## orthorhombic ZnAl2O4 (space group Cmcm)
DFT-LDA results
volume: 8.5 Å^3/atom
measured: ZnAl2O4 (Fd-3m): volume 9.44 Å³/atom (diffraction)

## hexagonal Nb4GaC2P (space group P-6m2), pressure: 3 GPa
DFT (PBEsol) results
volume: 13.6 Å^3/atom

## rhombohedral CuCrTe2 (space group R-3m)
r2SCAN meta-GGA results
volume: 27.5 Å^3/atom

## BePb3S4 (space group I-42m)
vdW-DF2 results
volume: 30.9 Å^3/atom

## rhombohedral Pt3Cu4 (space group R3m), (10-10)-plane biaxial strain: -1.5%
PET-OMAD-S (machine-learned potential) results
volume: 12.9 Å^3/atom

## corundum-type V2O3 (space group R-3c)
DFT-LDA results
remark: doubtful
volume: 9.1 Å^3/atom
measured: volume 9.86 Å³/atom (diffraction)

## CaLaPd2As2 (space group P-3m1)
r2SCAN meta-GGA results
volume: 21.9 Å^3/atom

## orthorhombic Ba4TiRuO8 (space group Cmmm)
MACE-MPA-0 (machine-learned potential) results
volume: 15.9 Å^3/atom

## hexagonal MoGe2 (space group P6_222), (0001)-plane biaxial strain: -1.5%
HSE06 hybrid DFT results
volume: 14.5 Å^3/atom
measured: unstrained MoGe2 (Pnma): volume 15.65 Å³/atom (diffraction)

## cubic AgAl (space group P2_13)
PET-OMAD-S (machine-learned potential) results
volume: 16.3 Å^3/atom
measured: AgAl (R-3m): volume 17.18 Å³/atom (diffraction)

## In3AsS3 (space group Cm)
r2SCAN meta-GGA results
volume: 28.1 Å^3/atom

## tetragonal RhCo3Ni2Ga6 (space group I4/mmm)
HSE06 hybrid DFT results
remark: doubtful
volume: 12.6 Å^3/atom

## alpha-AgGaO2, (0001)-plane biaxial strain: +0.75%
r2SCAN meta-GGA results
volume: 12.2 Å^3/atom
measured: unstrained AgGaO2 (Pna21): volume 13.59 Å³/atom (293 K, diffraction)

## monoclinic AgPAsN (space group C2)
SevenNet-l3i5 (machine-learned potential) results
volume: 16.4 Å^3/atom

## triclinic C6H12O2 (space group P-1)
r2SCAN+D3(BJ) results
volume: 8.2 Å^3/atom
measured: volume 8.85 Å³/atom (150 K, diffraction)

## rhombohedral Sc4PtAu2Ga (space group R-3m)
HSE12s results
volume: 19.0 Å^3/atom